DFT results

CdHg5SSe5 [P3m1] | GGA-PBEsol | density: 7.537 g/cm³ | mean distance to the nearest neighbour: 2.630 Å | lattice constant a: 4.308 Å | lattice constant c: 21.14 Å | mean distance from the Hg site to its 4 nearest neighbours: 2.650 Å
1T-palladium diselenide [P3̄m1, no. 164], initial structure: 1T (octahedral) | HSE12 | calculated band gap: 0.00 eV; vs expt.: PdSe2 (distorted pyrite-type orthorhombic, Pbca): band gap = 0.4 eV
C₅FeSe₅ [C2/c, no. 15], +1% equibiaxial strain in (100) | LDA | hole mass (harmonic mean over directions): 1.180 m_e
SrAuGe₂ [Cmcm, no. 63] | BLYP | calculated band gap: 0.00 eV
Mg₄PdHg₂ [R3̄m, no. 166] | MACE-MPA-0 (machine-learned potential) | lowest optical phonon at the zone centre (negative if imaginary): 38.44 cm⁻¹
Cd2SiGeP3Bi [P1] | PET-MAD-S 1.6+D3(BJ) (machine-learned potential) (remark: without LO-TO splitting) | top optical phonon: 446 cm-1
Ta2Pd4Hg3 [C2/m] | GGA-PBEsol | energy of formation: -0.10 eV/atom
SrZnSi [P-6m2] | GGA-PBEsol | volume: 23.2 Å³/atom
Ta8Ni3Pt [I4/m] | GGA-PBEsol | energy of formation: -0.29 eV/atom
6H-Ba₃SrTa₂O₉ | GGA-PBEsol | mean electron mass: 1.45 m_e
Ga₂SeTe₂ [R3m, no. 160] | r2SCAN+rVV10 | density: 6.154 g/cm³ | mean distance to the nearest neighbour: 2.695 Å | lattice constant a: 3.872 Å | lattice constant c: 59.07 Å | mean distance from the Ga site to its 6 nearest neighbours: 2.768 Å
Li₁₄Mn₂O₉ [P3̄, no. 147] | PBEsol+SOC | largest spin moment on one atom: 4.139 μB | largest orbital moment on one atom, in size: 0.001 μB
Nb₆MnMg [Pm3̄, no. 200] | PET-OMat-S (machine-learned potential) | lowest optical phonon at the zone centre (negative if imaginary): 73.07 cm⁻¹
B₇P₄Sb₃ [R3m, no. 160] | MACE-MPA-0 (machine-learned potential) (remark: without LO-TO splitting) | top optical phonon: 575 cm-1
Cu₃In₂ [Cmce, no. 64] | PET-OMAD-S (machine-learned potential) (remark: without LO-TO splitting) | top optical phonon: 287 cm-1
V₈Ge [I4/mmm, no. 139] | GGA-PBEsol | elastic constant C33: 274.6 GPa | elastic constant C44: 54.56 GPa | Poisson's ratio (Hill average): 0.414
scandium digermanate (Sc₂Ge₂O₇) [C2/m, no. 12], same cell size and shape as Sc₂Si₂O₇ | r²SCAN | calculated smallest direct gap: 5.374 eV
B₂Al₄As₅P [P3m1, no. 156] | TASK | calculated band gap: 0.95 eV
Co₂Pt₇ [P3̄1m, no. 162] | EAM (force field) (remark: without LO-TO splitting) | top optical phonon: 222 cm-1
FeNi₃ [I4/mmm, no. 139], same cell size and shape as FePd₃ | r²SCAN | density of states within about 0.2 eV of the Fermi level: 0.946 states/eV per atom | mean Fermi velocity: 2.709 10⁵ m/s | spin polarisation near the Fermi level: -67.18 % | largest spin moment on one atom: 3.435 μB | orbital moment of the most magnetic element: 0.067 μB; vs expt.: unstrained FeNi3 (Pm-3m): ordered moment = 2.75 μB (for Fe, neutron diffraction)
Ca2RuO4 [Cmce] | r²SCAN | lattice constant a: 12.52 Å | lattice constant b: 5.287 Å | lattice constant c: 5.289 Å | density: 4.654 g/cm³ | mean distance to the nearest neighbour: 2.069 Å | shortest distance from O to its first shell of neighbours: 1.934 Å
ilmenite-type ZnSnO3 [R-3], -3% uniaxial strain along [0001] | GGA-PBEsol | volume: 11.2 Å³/atom
URh₂Si₂ [I4/mmm, no. 139], (110) in-plane biaxial strain of +3.6%, no out-of-plane cell relaxation | PBEsol+SOC | density of states within about 0.4 eV of the Fermi level: 1.400 states/eV per atom | largest spin moment on one atom: 1.529 μB | largest orbital moment on one atom, in size: 2.213 μB; vs expt.: unstrained URh2Si2 (ThCr2Si2 type, I4/mmm): ordered moment = 2 μB (for U)
Au₂InGa₂ [P6₃/mmc, no. 194], [0001] axis strained uniaxially by +1% | CHGNet 0.3.0 (machine-learned potential) | energy relative to the unstrained cell: 0.116 meV/atom | uniaxial stress, positive in tension: 0.124 GPa
1T-vanadium(IV) sulfide [P3̄m1, no. 164], external pressure of 3 GPa | vdW-DF-cx | calculated band gap: 0.00 eV
Li₂TaBiSe₆ [R3̄, no. 148] | LDA (remark: doubtful) | density of states within about 0.2 eV of the Fermi level: 0.704 states/eV per atom
Y4CoNi3Sn2 [Cm], -1% biaxial strain in the (010) plane | GGA-PBEsol | volume: 19.4 Å³/atom
Sn2MnSe3S3 [Cm], +1% biaxial strain in the (001) plane | rVV10 | volume: 24.0 Å³/atom
Ag2InGaO4 [P-3m1] | GGA-PBEsol | shear modulus (Hill average): 36.00 GPa | Young's modulus (Hill average): 99.21 GPa | elastic constant C11: 186.6 GPa | elastic constant C12: 84.39 GPa | elastic constant C13: 89.27 GPa
NbCo₂Pb [Fm3̄m, no. 225], same cell size and shape as NbCo₂Sn | r²SCAN | reflectance at 589 nm: 58.79 % | refractive index at 589 nm: 5.876 | extinction coefficient at 589 nm: 3.122 | refractive index at 193 nm: 1.768 | extinction coefficient at 193 nm: 2.519
SrCaNb₂O₆ [I4̄2m, no. 121] | MACE-MPA-0 (machine-learned potential) | volume: 13.1 Å³/atom
CaLuSeS [P4mm] | HSE | density of states within about 0.2 eV of the Fermi level: 0.242 states/eV per atom